compound  space group  system  method  remark  calculated band gap [eV]  measured
Mo3HfCN3  P4mm, No. 99  at the lattice parameters of Ti3HfCN3  HSE06  -  0.0  -
Cd2SSe  R3m, No. 160  (0001) biaxial strain, ε = -3%  HSEsol  -  1.4  -
Rb2TiCl4Br2  I4/mmm, No. 139  -  SCAN0  -  4.1  -
cristobalite-type PNO  I212121, No. 24  -  PBEsol  -  5.1  -
Mg6PtAg  I4/mmm, No. 139  -  HISS+SOC  -  0.0  -
Fr3HCl2  P-3m1, No. 164  -  HSE06  -  3.6  -
Nb2W4Mo3  P-3m1, No. 164  -  HISS  -  0.0  -
gadolinium orthoniobate  P2/c, No. 13  -  r2SCANh  -  4.8  GdNbO4 (C2/c): optical gap 4.93 eV (from a fit that allows for excitons, at an unstated temperature, by diffuse reflectance, on a powder)
HfPtNiGa  F-43m, No. 216  -  PBEsol  -  0.0  -
CaCuB  P-6m2, No. 187  -  HISS  -  0.0  -
Co4SiGe  P4/mmm, No. 123  -  PBEsol  -  0.0  -
TeAsCl  P63mc, No. 186  -  HSE06+D3  -  1.8  -
MgAu2S4  I41/a, No. 88  -  optPBE-vdW  -  0.8  -
Cs2TlVSe4  I-42m, No. 121  P = 2 GPa  evGW0@PBEsol  -  3.1  -
Mg6SeSTe4  C2/m, No. 12  -  HSE06  -  1.1  -
RbYTe2  R3m, No. 160  -  r2SCAN  -  1.8  -
GaInAl2O6  P-3m1, No. 164  at the lattice parameters of ScInAl2O6  r2SCAN+rVV10  -  3.0  -
NiAs-type magnesium selenide  -  -  r2SCAN  -  3.1  MgSe (zinc blende, F-43m): band gap 4.05 eV (300 K)
La2Ge2Se  R-3m, No. 166  under +2.25% shear between [0001] and [11-20]  HSE12  -  0.0  -
Ca2Zn3La  P4/mmm, No. 123  -  HSEsol+SOC  -  0.0  -
HfMnAu4  P4/mmm, No. 123  P = 16 GPa  HSE12s  -  0.0  -
BaAu2O4  I41/a, No. 88  -  PBE0  -  3.8  -
AgCu3Al2  P3m1  -  sX-LDA  -  0.0  -
YGaN2  P3m1  on the lattice of YAlN2  PBE0  -  2.9  -
TiW2RuN2  Imm2, No. 44  -  HISS  -  0.0  -
cubic monocalcium silicate perovskite  Pm-3m, No. 221  under uniaxial strain of +2% in the [001] direction, other dimensions fixed  DSH  -  6.9  -
TiMoAuAl  Pmmm  -  HSE06  -  0.0  -
La2Cr2O3S2  I4/mmm, No. 139  -  HSE06  not the ground state; doubtful  1.2  -
RbSe  Immm, No. 71  at the lattice parameters of KSe  HSE06  -  2.1  -
Pb3SnSTe3  R3m, No. 160  -  TPSSh  -  0.8  -
In2Ga2P3As  R3m, No. 160  -  HSE12s  -  1.4  -
Ti4CoAg  P4/mmm, No. 123  -  LDA  -  0.0  -